First-principles data

Q: What does DFT-r2SCAN give for the calcium bismuth zirconium oxide CaBi2ZrO6 (R3) (P = 4.5 GPa) (remark: without LO-TO splitting)?
A: The ω_max(Γ) is 666 cm-1.

Q: What does DFT-PBEsol give for SnSi4O9 (C2)?
A: The total (electronic + ionic) dielectric constant is 15.

Task: estimate the OFR2 result for Mo2GaC MAX phase (P63/mmc) (+1% uniaxial strain along [1-100]).
Answer: near-Fermi-level density of states (DOS, window half-width ≈ 0.2 eV) 0.576 states/eV per atom

Task: estimate the MN12-SX result for Rb3TaS2Se2 (Fmm2).
Answer: calculated band gap 3.1 eV

Task: estimate the AM05 result for intermetallic Cd2Ag3 (Immm).
Answer: mean atomic volume 18 Å^3/atom

Task: estimate the SevenNet-0 (machine-learned potential) result for the calcium gold copper phosphide Ca2AuCuP2 (P-6m2) (-0.5% (10-10) biaxial strain).
Answer: mean atomic volume 20 Å^3/atom

Q: What does PET-MAD-S 1.6 (machine-learned potential) give for intermetallic Ti3NbAl2 (P-3m1)?
A: The formation energy per atom is -0.4 eV atom⁻¹.

Q: What does evGW@r2SCAN give for RbSc2Cl7 (Cmmm) (+1.5% biaxial strain in the (001) plane)?
A: The calculated band gap is 6.6 eV.

Q: What does DFT-PBEsol give for Cd2Sn2AsBiSb2 (C2) (on the lattice of Zn2Sn2AsBiSb2)?
A: The calculated band gap is 0.0 eV.

Q: What does optB86b-vdW give for B4P2AsSb (P-4m2) (remark: without LO-TO splitting)?
A: The ω_max(Γ) is 732 cm-1.

Task: estimate the DFT-PBEsol result for Cs4OI2 (I4/mmm) (remark: doubtful).
Answer: mean electronic dielectric constant ε∞ 3.132 and n_avg (long-wavelength limit, mean over directions) 1.770

Q: What does PBEsol+SOC give for intermetallic Ir5Ni (P4/mmm)?
A: The calculated band gap is 0.0 eV.

Q: What does MACE-MPA-0 (machine-learned potential) give for the strontium lanthanum hafnium oxide SrLa2HfO6 (R3)?
A: The elastic stiffness c44 is 45.61 GPa, the Hill-averaged Poisson ratio is 0.306, the longitudinal acoustic velocity (polycrystalline average) is 5.107 km s⁻¹, the S-wave velocity of the polycrystalline material is 2.698 km s⁻¹ and the Debye temperature from elastic constants is 354.4 K.

Task: estimate the LC-ωPBE result for Cs2PdF3Cl (Amm2).
Answer: calculated direct band gap 9.852 eV

Task: estimate the DFT-r2SCAN result for intermetallic Pt3Al (Pm-3m) (under biaxial strain of -3.6% in the (001) plane, other dimensions fixed).
Answer: near-Fermi-level density of states (DOS, window half-width ≈ 0.2 eV) 0.581 states/eV per atom, mean carrier speed at the Fermi energy 4.282 10⁵ m/s, total energy per atom referenced to zero strain 74.32 meV/atom and average in-plane stress (tensile positive) -24.96 GPa

Q: What does DFT-HSE06 give for the copper silver mercury iodide CuAgHgI4 (I-4)?
A: The crystal density is 5.631 g/cm^3, the mean nearest-neighbour distance is 2.701 Å, the a is 6.415 Å, the unit cell dimension c is 12.60 Å, the average nearest-neighbor distance around Ag (CN = 4) is 2.862 Å and the average nearest-neighbor distance around Cu (CN = 4) is 2.642 Å.

Q: What does BEEF-vdW give for strontium zinc oxide (P3_121)?
A: The formation energy per atom is -2.2 eV atom⁻¹.

Task: estimate the DFT-r2SCAN result for the copper tin fluoride CuSnF6 (P-1) (uniaxial [010] strain of -4.5%, laterally clamped).
Answer: lowest zone-center optical phonon frequency (negative if imaginary) 119.2 cm-1

Q: What does G0W0+BSE give for K2NbSbO6 (Fm-3m)?
A: The refractive index at λ = 589 nm from the Bethe–Salpeter equation is 2.123.

Task: estimate the DFT-HSE06 result for TiIrAgCu (F-43m) (remark: without LO-TO splitting).
Answer: ω_max(Γ) 243 cm-1

Task: estimate the DFT-r2SCAN result for intermetallic ScZr3 (P-6m2) (cell parameters taken from YZr3).
Answer: bulk resistivity at room temperature 95 μΩ-cm

Q: What does DFT-r2SCAN give for RbAgI2O6 (Pm)?
A: The formation energy per atom is -0.6 eV atom⁻¹.

Task: estimate the DFT-PBEsol result for LuSbSe (I4/mmm).
Answer: calculated band gap 0.0 eV

Task: estimate the MACE-MPA-0 (machine-learned potential) result for ScZrTi2Bi2 (I4mm).
Answer: VRH shear modulus G 35.94 GPa, E_VRH 94.83 GPa, elastic stiffness c11 107.6 GPa, elastic stiffness c12 61.67 GPa, elastic stiffness c13 82.97 GPa and elastic stiffness c33 141.6 GPa

Task: estimate the DFT-HSE06 result for the silver scandium selenide AgScSe2 (I-42d) (cell parameters taken from AgInSe2).
Answer: calculated band gap 2.6 eV

Task: estimate the DFT-PBEsol result for GaAlAsSb (Pmm2) (-0.8% (001) biaxial strain) (remark: doubtful: the gap is so narrow that the bands may be crossed or inverted).
Answer: calculated band gap 0.1 eV

Task: estimate the DFT-HSE06 result for KCdP (P-6m2).
Answer: calculated band gap 0.9 eV

Q: What does DSH give for Li3TaO4 (C2/m) (+2% biaxial strain in the (001) plane, other dimensions held)?
A: The calculated band gap is 5.7 eV.
Experimentally, unstrained Li3TaO4 (alloy, Fm-3m) has a band gap of 4.65 eV.

Q: What does DFT-PBEsol give for the rubidium lanthanum indium chloride RbLaIn2Cl6 (R3)?
A: The total (electronic + ionic) dielectric constant is 12.

Q: What does AM05 give for Rb2Cu2SeTe (P-6m2) (remark: doubtful: it includes the strain energy of another functional's geometry)?
A: The formation energy per atom is -0.5 eV atom⁻¹.

Task: estimate the DFT-HSE06 result for Pb4CdS3Se2 (I4mm).
Answer: a 4.235 Å, unit cell dimension c 29.74 Å, crystal density 7.443 g/cm^3, mean nearest-neighbour distance 2.807 Å, shortest Se nearest-neighbour distance 2.791 Å and distance from Se to its farthest first-shell neighbor 3.308 Å

Q: What does DFT-HSE06 give for Ca2InO3F (P4/nmm)?
A: The calculated direct band gap is 4.689 eV.